First-principles data

Cs₃KPo₂O₆ (space group P-3m1); r²SCAN+rVV10; m* of holes parallel to the (001) plane: 18 mₑ; hole effective mass along [001]: 3.0 mₑ
KCu₃P₃O₈F₆ (space group C2/c); r2SCAN meta-GGA; atomic volume: 13.1 Å^3/atom; vs measured: volume 12.78 Å³/atom (120 K, diffraction)
TiNi₂Pd₃ (space group Cmmm); r2SCAN meta-GGA; colour parameter L*: 84; a* value: -1; yellowness (b*): 0.00; CIELAB chroma: 1
Y₂TeS (space group R3m); r²SCAN+rVV10; colour parameter L*: 71; a* value: 5; yellowness (b*): 27; CIELAB chroma: 28
Y2CuAu3Ge4 (space group P-4m2); r2SCAN meta-GGA; number of 4d electrons per yttrium atom in filled states: 2.1; normalized first moment of the occupied Y 4d projected density of states about E_F: -2.82 eV; number of 3d electrons per copper atom in filled states: 9.7; normalized first moment of the occupied Cu 3d projected density of states about E_F: -3.23 eV; number of 5d electrons per gold atom in filled states: 9.5; normalized first moment of the occupied Au 5d projected density of states about E_F: -5.70 eV
CaVF₆ (space group C2/m); r²SCAN+U shifted to the HSE06 gap; lowest photon energy with direct absorption coefficient α_dir ≥ 1 μm⁻¹: 3.39 eV; calculated onset–gap separation (E_onset − E_gap): 0.07 eV; lowest photon energy with direct absorption coefficient α_dir ≥ 10 μm⁻¹: 6.44 eV; direct-transition absorption coefficient α(589 nm): 0.00 per μm; ideal solar cell efficiency for a 0.5 μm thick absorber with direct absorption only: 0.7 %
BaCrTeO₆ (space group C2); r2SCAN meta-GGA; Curie–Weiss temperature: -18 K
Ba₂AuSn₂ (space group C2/m); r2SCAN meta-GGA; D(E_F) with spin-orbit interaction: 0.62 per eV per atom
Sc₄CoCu₂Al (space group R-3m); r2SCAN meta-GGA; interband ε_2 at 3 eV: 11; interband ε_2 at 5 eV: 8.4
RbCuCoCl₄ (space group P2₁/m); r²SCAN+U+rVV10; effective mass of electrons along the crystallographic b axis: 22 mₑ
Mg₉In₂Al (space group P4/mmm); r2SCAN meta-GGA; reflectivity for light of wavelength 450 nm: 84 %; reflectivity for light of wavelength 550 nm: 82 %; reflectivity for light of wavelength 633 nm: 83 %; reflectivity for light of wavelength 650 nm: 83 %
Au₅Bi₂ (space group C2/m); r2SCAN meta-GGA; Au 5d PDOS at E_F (states/eV/Au atom): 0.081; Bi 6s PDOS at E_F (states/eV/Bi atom): 0.020; Bi 6p PDOS at E_F (states/eV/Bi atom): 0.56
BaSrZnF₆ (space group P-31c); r2SCAN meta-GGA; magnitude of e²qQ/h at the Sr site: 54.2 MHz; highest-frequency Sr NQR line: 9.04 MHz; V_zz at the Zn nucleus: 0.33 ×10²¹ V/m²; EFG asymmetry parameter η at the Zn site: 0.00; magnitude of e²qQ/h at the Zn site: 0.971 MHz; highest-frequency Zn NQR line: 0.291 MHz
Co4Ni7Cu (space group P-3m1); r2SCAN meta-GGA; density of states at the Fermi level: 0.93 per eV per atom
Ni₂Pd₄P₃ (space group Amm2); r2SCAN meta-GGA; interband ε_2 at 3 eV: 11; interband ε_2 at 5 eV: 7.8
Na₂Ca₂WO₆ (space group C2/m); r2SCAN meta-GGA; hole eff. mass (b direction): 3.4 mₑ; hole effective mass along a*: 5.1 mₑ; hole effective mass along [001]: 24 mₑ
MgNi₆Al₅ (space group Immm); r2SCAN meta-GGA; density of states at the Fermi level: 0.43 per eV per atom
SrIrO₃ (space group R-3c); r2SCAN meta-GGA; D(E_F) with spin-orbit interaction: 0.32 per eV per atom
AlRhNpO₆ (space group P4₂nm); r²SCAN+U; V_zz at the Al nucleus: -0.68 ×10²¹ V/m²; EFG asymmetry parameter η at the Al site: 0.32; magnitude of e²qQ/h at the Al site: 2.43 MHz; highest-frequency Al NQR line: 0.713 MHz; V_zz at the Rh nucleus: 3.63 ×10²¹ V/m²; EFG asymmetry parameter η at the Rh site: 0.41
C20H40Cl2CoN8O6 (space group P-1); r²SCAN+rVV10; number of 2p electrons per carbon atom in filled states: 2.8; normalized first moment of the occupied C 2p projected density of states about the VBM: -6.21 eV; number of 2p electrons per oxygen atom in filled states: 5.0; normalized first moment of the occupied O 2p projected density of states about the VBM: -5.55 eV; number of 3p electrons per chlorine atom in filled states: 5.7; normalized first moment of the occupied Cl 3p projected density of states about the VBM: -2.64 eV
NaLiCu₂Cl₄ (space group I-42m); r²SCAN shifted to the HSE06 gap; static refractive index n(0): 1.73; clamped-ion dielectric permittivity ε(∞): 3.00; optical constant n at 589 nm: 1.77; long-wavelength refractive-index anisotropy: 0.047; birefringence at a wavelength of 589 nm: 0.056; Abbe number: 29
Y2ScZr3N6 (space group C2/m); r2SCAN meta-GGA; number of 2p electrons per nitrogen atom in filled states: 4.2; normalized first moment of the occupied N 2p projected density of states about E_F: -4.51 eV
Cr₃N (space group C222₁); r2SCAN meta-GGA; atomic volume: 11.5 Å^3/atom
CaMo₂Si₂C (space group P4/mmm); r2SCAN meta-GGA; atomic volume: 15.9 Å^3/atom